compound	space group	case	experiment	functional	remark	result
GeSi3	Imm2, #44	under biaxial strain of +1.5% in the (010) plane, other dimensions fixed	-	PBE0@PBE	-	theoretical band gap 1.49 eV
ErS	Fm-3m	-	-	DFT (PBE)	not the ground state	elastic constant C12 10.39 GPa; elastic constant C44 38.35 GPa; largest spin moment on one atom 2.311 μB; Poisson's ratio (Hill average) 0.189; longitudinal speed of sound in a polycrystal 4.271 km/s; transverse speed of sound in a polycrystal 2.644 km/s
CuInO2 (copper indium oxide)	P3m1, #156	+3% strain applied along the [0001] axis	unstrained CuInO2 (R-3m): volume 13.60 Å³/atom (diffraction)	DFT (PBEsol)	-	volume 13.8 Å³ per atom
CdHg6Se3Te4	R3m, #160	-	-	DFT-LDA	-	formation energy -0.19 eV per atom